When ordered TlAl₀.₅Ga₀.₅S₂ in I4̄2m is calculated with vdW-DF (remark: without LO-TO splitting), the top zone-centre optical mode is 426 cm⁻¹.
When CsNCO in R3m is calculated with HSE06 hybrid DFT, the theoretical band gap is 5.49 eV.
When Sr₂PbO₄ in P2₁/m is calculated with r2SCAN meta-GGA (remark: doubtful), the hole effective mass (harmonic mean over directions) is 3.143 m₀.
When SrCdS₂O₈ in R3̄ is calculated with SevenNet-0 (machine-learned potential) (remark: without LO-TO splitting), the top zone-centre optical mode is 1110 cm⁻¹.
We ran GGA-PBEsol on SrHfAu2 in P4/mmm (on the lattice of SrHfPd2) and found that its lowest ω_opt(Γ) (< 0 if imaginary) is 77.98 cm⁻¹.
When CaYAuTe3 in Cmcm is calculated with PET-MAD-S 1.6 (machine-learned potential), the highest Γ-point phonon frequency of the simulation cell is 179.1 cm⁻¹.
When epsilon-Ti₂N in P4₂/mnm (-1.5% uniaxial strain parallel to [110]) is calculated with GGA-PBEsol, the density of electronic states g(E) within roughly 0.2 eV on either side of the Fermi level is 0.481 states/eV per atom, the E_strain is 3.492 meV per atom and the stress along the uniaxial loading direction (positive for tension) is -6.187 GPa.
We ran r²SCAN+D3(BJ) on MgAl2SnO6 in P-3m1 and found that its average volume per atom is 11.0 Å³/atom.
We ran GGA-PBEsol on LaPd₂Ga in R3̄m and found that its bulk modulus is 94 GPa.
We ran GGA-PBEsol on K₃Cu₂AgC₆ in C2/m (remark: doubtful: it relaxed to a cell whose proportions differ from the given one's by over 8%) and found that its mean electronic dielectric constant ε∞ is 3.838 and its static refractive index n(0) averaged over directions is 1.959.
We ran HISS on Hf4AsN2S in P-6m2 (on the lattice of Hf4AuN2S) and found that its density of electronic states g(E) within roughly 0.2 eV on either side of the Fermi level is 0.301 states/eV per atom.
We ran r2SCAN meta-GGA on ordered Cd₀.₂₅Zn₀.₇₅Se₀.₅Te₀.₅ in Pm (biaxially strained by -2.4% in the (010) plane) and found that its average volume per atom is 26.4 Å³/atom.
We ran GGA-PBEsol on ZrSi₂ in Cmcm (P = 3 GPa) (remark: without LO-TO splitting) and found that its top zone-centre optical mode is 458 cm⁻¹.
When NaRhSe2 in R3m is calculated with GGA-PBEsol (remark: doubtful: two programs disagree under PBEsol), the hole effective mass (harmonic mean over directions) is 1.667 m₀.
We ran vdW-DF2 on MgLa3O in Pm-3m (remark: without LO-TO splitting) and found that its top zone-centre optical mode is 295 cm⁻¹.
When PbHg3ZnTe5 in R3m is calculated with PET-OMAD-S (machine-learned potential), the average volume per atom is 35.3 Å³/atom.
When Ti₃ReNi₂ in P4/mmm is calculated with MACE-MPA-0 (machine-learned potential) (remark: without LO-TO splitting), the top zone-centre optical mode is 273 cm⁻¹.
We ran HISS on VZnAl₂ in I4̄m2 and found that its lowest ω_opt(Γ) (< 0 if imaginary) is 178.5 cm⁻¹.
When ZrIr2Zn in P4/mmm (-1.5% biaxial strain in the (110) plane) is calculated with DFT-LDA, the average volume per atom is 14.6 Å³/atom.
We ran CAM-B3LYP+SOC on PtN₂O₂ in R3̄m (P = 1 GPa) and found that its theoretical band gap is 6.68 eV.
When ordered Cs₀.₅Rb₂.₅AuC₄N₄ in P1 is calculated with HSE06 hybrid DFT, the average electron effective mass is 1.25 m₀.
We ran HSE06 hybrid DFT on ordered Hf₀.₅Ti₀.₅S₂ in C2/c and found that its theoretical direct band gap is 1.374 eV.
When Al₂NP in Cm (-3% uniaxial strain parallel to [100]) is calculated with GGA-PBEsol, the E_strain is 8.643 meV per atom and the stress along the uniaxial loading direction (positive for tension) is -6.225 GPa.
We ran r2SCAN meta-GGA on TaRu in P4/nmm and found that its ab-plane electron-phonon resistivity at room temperature is 25.00 μΩ-cm, its 300 K lattice-scattering resistivity along c is 57.25 μΩ-cm, its electron-phonon coupling constant λ is 0.710 and its electronic mean free path ℓ at room temperature is 4.429 nm.
When Sr₄TiSnO₈ in C2/m is calculated with r2SCAN meta-GGA, the enthalpy of formation is -2.99 eV per atom.
We ran r2SCAN meta-GGA on ordered Mg₀.₈Zn₀.₂S₀.₂Se₀.₂Te₀.₆ in Cm and found that its a-axis lattice constant is 14.47 Å, its lattice parameter b is 4.323 Å, its unit-cell parameter c is 10.65 Å, its calculated density is 3.786 g cm⁻³, its average distance from each atom to its closest neighbor is 2.571 Å and its conventional unit-cell parameter β is 120.2 deg.
We ran HSE06 hybrid DFT on ilmenite-type NiTiO₃ (-0.5% uniaxial strain parallel to [0001]) (remark: not the ground state) and found that its average volume per atom is 10.0 Å³/atom. Measurements on unstrained NiTiO3 (R-3) find a volume of 10.08 Å³/atom (diffraction).
We ran PBEsol+SOC on Sc₄Zr₂Al₂ON in I4/mmm and found that its density of electronic states g(E) within roughly 0.2 eV on either side of the Fermi level is 0.650 states/eV per atom.
We ran GGA-PBEsol on CsKO in R3m and found that its GH is 3.94 GPa, its VRH-averaged elastic modulus E is 9.79 GPa, its single-crystal elastic constant C11 is 28.34 GPa, its single-crystal elastic constant C12 is 7.72 GPa, its single-crystal elastic constant C13 is 3.00 GPa and its single-crystal elastic constant C33 is 3.01 GPa.
We ran vdW-DF-C09 on IrOCl in P3m1 (remark: doubtful: it relaxed to a cell whose proportions differ from the given one's by over 8%) and found that its average volume per atom is 13.8 Å³/atom.
When Hf₂TaV₃N₆ in R32 (in the Hf₂TaNb₃N₆ lattice) is calculated with GGA-PBEsol, the ab-plane electron-phonon resistivity at room temperature is 121.6 μΩ-cm, the 300 K lattice-scattering resistivity along c is 72.28 μΩ-cm, the electron-phonon coupling constant λ is 0.595 and the electronic mean free path ℓ at room temperature is 2.205 nm.
We ran r2SCAN meta-GGA on Ba₂N₂Cl in C2/c and found that its density of electronic states g(E) within roughly 0.4 eV on either side of the Fermi level is 0.403 states/eV per atom and its highest Γ-point phonon frequency of the simulation cell is 1293 cm⁻¹.